Calculated properties

crystal, space group, system, theory, volume [Å³ per atom], lab value
hexagonal Mg2Ni3O8, P63mc, -, PET-OMAD-S (machine-learned potential), 10, -
trigonal C2GeMo, P3m1, +4.5% uniaxial strain along [0001], PET-MAD-S 1.6 (machine-learned potential), 13, -
cubic antiperovskite ClLi3O, -, -, DFT-r2SCAN, 12, -
Zr3Ge3N8, Imm2, -, MACE-MPA-0+D3(BJ) (machine-learned potential), 12, -
antifluorite Li2Se, -, +1.5% biaxial strain in the (110) plane, DFT-PBEsol, 18, unstrained Li2Se (Fm-3m): volume = 18.05 Å³/atom (diffraction)
monoclinic Cl6Na3Sc, P21/c, -1.6% biaxial strain in the (001) plane, PET-OMAD-S (machine-learned potential), 23, -
rhombohedral CaMg2Ni9, R-3m, -, DFT-PBE, 13, -
tausonite (O3SrTi), -, +1.6% biaxial strain in the (001) plane, PBE+U, 13, unstrained O3SrTi (Pm-3m): volume = 11.85 Å³/atom (diffraction)
monoclinic CSi7, Cm, -, DFT-r2SCAN, 17, -
rhombohedral Mg2S6TiZr, R3, -3% uniaxial strain along [11-20], PET-OMAD-S (machine-learned potential), 19, -
SrHg, Cmcm, -, DFT-PBEsol, 32, SrHg (Pm-3m): volume = 30.16 Å³/atom (diffraction)
In2GaAlN4, P3m1, P3m1 order with 20% unlike pairs, PET-OMAD-S (machine-learned potential), 13, -
monoclinic Ga2InO6Y, Cm, -, DFT-PBE, 13, -
trigonal MgTe2Zn, P3m1, +1% biaxial strain in the (0001) plane, PBE+D3(BJ), 31, -
NaCuB2Te4, I422, at 8 GPa, PET-MAD-S 1.6 (machine-learned potential), 19, -
tetragonal O2V, I4/mmm, +1% uniaxial strain along [001], SevenNet-0 (machine-learned potential), 25, unstrained O2V (P21/c): volume = 9.79 Å³/atom (diffraction)
SrPbF4, R-3m, -, DFT (LDA), 16, -
tetragonal CIn2KSb, P4mm, -1.5% biaxial strain in the (001) plane, DFT-r2SCAN, 28, -
orthorhombic S4WZr, P2221, -, MACE-MPA-0 (machine-learned potential), 27, -
monoclinic AlSr2TaTe6, C2/m, -, MACE-MPA-0 (machine-learned potential), 32, -
orthorhombic O8Si2SnZr, Immm, -3% biaxial strain in the (001) plane, rigid-ion Morse (force field), 10, -
monoclinic F10ORb2V2, P2/c, -, PBE+U, 18, -
trigonal Al2GaIn3N6, P3m1, -, DFT-PBEsol, 13, -
monoclinic Ge2HfO8Si, C2/m, -, DFT (LDA), 9, -